Computed values

| Formula | Space group | Case | observed | Method | Remark | Result |
|---|---|---|---|---|---|---|
| RuFe | Cmmm | - | - | DFT-PBE | - | formation energy per atom 0.3 eV atom⁻¹ |
| Li2Na2OSe3 | P3m1 | - | - | r2SCAN+D4 | doubtful: it includes the strain energy of another functional's geometry | formation energy per atom -1.0 eV atom⁻¹ |
| Ir5Ni2Pt | Pm | pressurized to 6 GPa | - | PW91 | - | calculated E_gap 0.0 eV |
| Al2PBi | R-3m | -2.4% biaxial strain in the (0001) plane | - | DFT-PBEsol | - | N(EF) 0.391 states/eV per atom; avg. Fermi velocity vF 11.05 10⁵ m/s; total energy per atom referenced to zero strain 8.879 meV per atom; average in-plane stress (σxx + σyy)/2 (tensile > 0) -3.071 GPa |
| Mg2Sb | I4/mmm | - | - | revPBE+D3(BJ) | - | electronic DOS in a window of about ±0.2 eV centered on the Fermi energy 0.274 states/eV per atom |
| wurtzite BP | P63mc | - | BP (phase not stated): band gap 2.1 eV (indirect, approximate) | GW (G0W0@PBE) | - | calculated E_gap 1.7 eV |
| ZrTiO4 | P-4m2 | - | - | DFT-PBEsol | - | mean atomic volume 10 A^3/atom |
| Ir2PtRuSi4 | Pm | - | - | vdW-DF-C09 | - | calculated E_gap 0.0 eV |
| HfO8TiV2 | C222 | same cell size and shape as HfTiZr2O8 | - | vdW-DF-cx | - | calculated E_gap 0.0 eV |
| CrPt3Si4 | R3 | - | - | DFT-PBEsol | - | calculated E_gap 0.0 eV |
| NbSe4W | - | isolated sheet, same cell size and shape as NbWS4 | - | WC | - | work function φ 5.4 eV |
| aluminum orthotantalate | Cmc2_1 | pressurized to 5 GPa | AlTaO4 (alumotantite, Pbcn) at ambient pressure: density 7.47 g/cm³ | DFT-PBEsol | - | lattice parameter a 3.609 angstrom; lattice constant b 15.85 angstrom; lattice parameter c 4.831 angstrom; theoretical density 6.539 g/cm3; mean NN distance 1.835 angstrom |
| FeNi5 | P-3m1 | under uniaxial strain of +2.4% in the [0001] direction | - | DFT-PBE | - | electronic DOS in a window of about ±0.2 eV centered on the Fermi energy 1.376 states/eV per atom; electron spin polarization in an energy window around EF -74.29 %; largest atomic spin magnetic moment 2.537 μB; total energy per atom referenced to zero strain 5.734 meV per atom; stress along the uniaxial loading direction (positive for tension) 7.228 GPa |
| rock-salt lead monotelluride | - | - | volume 33.73 Å³/atom (diffraction) | DFT-PBEsol | - | mean atomic volume 33 A^3/atom |
| As2LaLiV | Pmmm | magnetic ordering: ferromagnetic | - | WC | doubtful: it includes the strain energy of another functional's geometry | formation energy per atom -0.7 eV atom⁻¹ |
| Mn11O16Zn | C2 | - | - | PBE+U | - | mean atomic volume 12 A^3/atom |